Simulation summary

[MACE-MPA-0 (machine-learned potential)] RuNiCuAl3 (space group P3m1, trigonal): shear modulus (Hill average) = 58.42 GPa, Young's modulus (Hill average) = 156.7 GPa, elastic constant C11 = 278.9 GPa, elastic constant C12 = 121.8 GPa, elastic constant C13 = 91.93 GPa, elastic constant C33 = 307.6 GPa
[DFT-PBEsol] ordered GaSe0.5S0.5, 2D sheet, biaxial in-plane strain ε = -1%: energy relative to the unstrained cell = 2.190 meV/atom, mean in-plane stress, positive in tension = -1.061 N/m
[vdW-DF-cx] CaZnSeTe (space group R3m, rhombohedral): computed smallest direct gap = 1.797 eV
[DFT-PBE] MnHgSe2 (space group Cm), +3% uniaxial strain along [001], other dimensions held: net moment = 0.00 μB per atom
[LDA+U] NiClI, sheet, +1% biaxial strain in its plane: net moment = 0.67 μB per atom
[DFT-PBEsol] NaMo2O4 (space group Fd-3m, cubic) (remark: not the ground state): net moment = 0.39 μB per atom
[DFT-PBE] Li7Ni9Sb8 (space group Fm-3m, cubic): lattice constant a = 11.56 Å
[DFT-PBEsol] ordered Ge0.5Si0.5O2 (space group P-6m2, hexagonal), external pressure of 8 GPa (remark: doubtful): hole mass (harmonic mean over directions) = 1.762 m_e
[CHGNet 0.3.0 (machine-learned potential)] zinc blende cadmium(II) sulfide (space group F-43m, cubic), (001)-plane biaxial strain: +3%: volume = 26.5 Å³ per atom [experimental value: unstrained CdS (F-43m): volume 24.81 Å³/atom (diffraction)]
[GFN1-xTB (tight binding)] Mo4SSe7 (space group Pm), -3% biaxial strain in the (001) plane (remark: doubtful: it relaxed to a cell whose proportions differ from the given one's by over 8%): computed smallest direct gap = 1.156 eV
[PET-OMAD-S+D3(BJ) (machine-learned potential)] KBaHfBiO6 (space group F-43m), at 12 GPa: volume = 13.2 Å³ per atom
[DFT-PBE] TmAu (space group Pm-3m, cubic) (remark: doubtful: the average over energy may be far from the value at the Fermi level itself, and can even change the other way): density of states within about 0.2 eV of the Fermi level = 4.111 states/eV per atom, mean Fermi velocity = 1.170 10⁵ m/s, spin polarisation near the Fermi level = -84.57 %